DFT results

| Compound | Symmetry | Case | Method | Remark | Result | experiment |
|---|---|---|---|---|---|---|
| Mo2SeTe3 | P3m1 | +1.5% biaxial strain in the (0001) plane, other dimensions held | rev-vdW-DF2 | - | directionally averaged hole effective mass (harmonic mean) 1.439 mₑ; mean in-plane normal stress in the tension-positive convention 2.392 GPa | - |
| YAl2N3 | P2_1/m | - | r2SCAN | - | cell volume per atom 10.8 A^3/atom | - |
| ReO3-type FeF3 | Pm-3m | - | LDA | - | cell volume per atom 13.6 A^3/atom | FeF3 (R-3c): volume 12.98 Å³/atom (diffraction) |
| YP2 | P6/mmm | - | LAK | doubtful: it includes the strain energy of another functional's geometry | ΔEf -0.64 eV per atom | - |